First-principles data

Formula; Symmetry; System; lab value; Theory; Remark; Result
NaCl-type CsH; -; -; band gap 4.4 eV (at zero pressure); GW (G0W0 from PBE); -; calculated band gap 4.2 eV
HfSnS4; -; two-dimensional (2D) nanosheet, uniaxial Δa/a_0 = +4.5% at fixed transverse dimensions, with a the shortest lattice vector; -; DFT-LDA; -; ionization potential 6.8 eV
LaZrFe4Si4; C2/m, No. 12; -; -; SevenNet-0 (machine-learned potential); without LO-TO splitting; top optical phonon 425 cm⁻¹
LiVF6; P2_1/c, No. 14; -; -; PBE+U; -; largest spin moment on one atom 0.000 μB
Co4GaGe3; Pmc2_1, No. 26; -; -; DFT (PBE); -; energy of formation -0.2 eV per atom
HfO2; Pa-3; -; HfO2 (P21/c): shear modulus 109.2 GPa (powder, sonic resonance at room temperature), Young's modulus 283.6 GPa (powder, sonic resonance at room temperature); r2SCAN meta-GGA; -; "shear modulus (Hill average) 112.6 GPa; Young's modulus (Hill average) 294.6 GPa; elastic constant C11 423.6 GPa; elastic constant C12 172.3 GPa; elastic constant C44 104.7 GPa"
cuprite (Cu2O); -; -; C44 10.9 GPa (4 K, ultrasonic pulse echo), Poisson's ratio 0.453 (Cu2O type, 293 K, Hill average from single-crystal elastic constants, ultrasonic pulse), longitudinal speed of sound 4.5 km/s (single crystal), Debye temperature 182 K (298 K, from Debye-Waller factor, using heavy-atom mass only, X-ray diffraction); DFT-LDA; -; "elastic constant C44 1.45 GPa; Poisson's ratio (Hill average) 0.490; longitudinal speed of sound in a polycrystal 4.849 km/s; transverse speed of sound in a polycrystal 0.680 km/s; elastic Debye temperature 100.6 K"
cubic SrTiO3; Pm-3m, No. 221; +2% strain along the [001] axis, no transverse cell relaxation; -; rigid-ion Morse (force field); -; "energy relative to the unstrained cell 3.583 meV/atom; uniaxial stress, positive in tension 4.598 GPa"
MgCuPBr; P4/mmm; -; -; PET-OMat-S (machine-learned potential); -; volume 19 Å³ per atom
CuZn2O3; P3m1, No. 156; P3m1 site ordering, fraction of unlike pairs = 17%; -; DFT (PBE); -; energy of formation -1.1 eV per atom
CdMg2As2; P-3m1; -; -; SCAN; -; hole mass (harmonic mean over directions) 0.374 m_e
ordered Si0.5Sn0.5; P3m1, No. 156; (0001) biaxial strain, ε = -1%; -; DFT (PBEsol); -; "energy relative to the unstrained cell 2.729 meV/atom; mean in-plane stress, positive in tension -1.518 GPa"
ordered TaWS2.5Se1.5; Cm, No. 8; (100) biaxial strain, ε = +1.5%; -; RPBE; -; density of states within about 0.4 eV of the Fermi level 0.396 states/eV per atom
RuCoSi4; R-3m; at 20 GPa; -; DFT (PBEsol); -; volume 12 Å³ per atom
Sn3PbSe2Te2; I4/mmm; +3% biaxial strain in the (001) plane, other dimensions held; -; optB88-vdW; -; "energy relative to the unstrained cell 20.07 meV/atom; mean in-plane stress, positive in tension 3.074 GPa"
beta-Y2Si2O7; -; (100) biaxial strain, ε = +0.75%; -; DFT (PBE); -; calculated band gap 5.0 eV
Y2O2Te; I4/mmm, No. 139; -; -; r2SCAN meta-GGA; -; hole mass (harmonic mean over directions) 0.437 m_e
ordered W0.5Mo0.5PI; Pmc2_1, No. 26; external pressure of 2 GPa; -; rev-vdW-DF2; -; volume 21 Å³ per atom
Rb2CuNi3F12; R-3m; -; -; r2SCAN meta-GGA; -; net moment 0.2 μB per atom
ordered Ba0.5Sr0.5ZrO3; Amm2, No. 38; -; -; SevenNet-l3i5 (machine-learned potential); without LO-TO splitting; top optical phonon 723 cm⁻¹
MgZn2O3; Cm, No. 8; (001) biaxial strain, ε = -1.6%; -; DFT-LDA; -; "longest distance from O to its first shell of neighbours 1.955 Å; strain normal to the (001) plane 1.710 %"
W3ZrSe8; P-6m2; -; -; GFN1-xTB (tight binding); -; volume 20 Å³ per atom
AuCuSn2; Imm2; -3% biaxial strain in the (100) plane; -; DFT (PBE); doubtful: the k-mesh, or the interpolation on it, may be too coarse; density of states within about 0.2 eV of the Fermi level 0.353 states/eV per atom
wurtzite InSb; -; uniaxial strain ε = +1.5% along [1-100]; unstrained InSb (F-43m): volume 33.85 Å³/atom (diffraction); r2SCAN meta-GGA; -; volume 36 Å³ per atom
6H-SiC; -; P63mc symmetry prior to optimization; -; PET-OMat-S (machine-learned potential); -; energy relative to the Cm structure -598.9 meV/atom
WS2; -; two-dimensional (2D) nanosheet, +3% in-plane biaxial strain; -; rev-vdW-DF2; -; "energy relative to the unstrained cell 24.78 meV/atom; mean in-plane stress, positive in tension 3.833 N/m"
WC-type WN; -; +3.6% strain along the [1-100] axis, no transverse cell relaxation; -; DFT (PBEsol); without LO-TO splitting; top optical phonon 461 cm⁻¹
cubic BaZrO3; -; (110) biaxial strain, ε = +2%; -; DFT (PBEsol); -; "energy relative to the unstrained cell 10.79 meV/atom; mean in-plane stress, positive in tension 5.902 GPa"
SnCdSSe; R3m, No. 160; -; -; PET-OMAD-S (machine-learned potential); -; energy of formation -0.5 eV per atom
WTiV2O8; P2/m, No. 10; uniaxial strain ε = +3% along [001]; -; DFT (PBE); -; net moment 0.3 μB per atom
Mn3O4; Fdd2, No. 43; -; -; DFT (PBEsol); -; mean electron mass 1.51 electron masses
Ru4PdNi3Si4; Pm; +1% uniaxial strain along [010]; -; LAK; -; density of states within about 0.4 eV of the Fermi level 0.647 states/eV per atom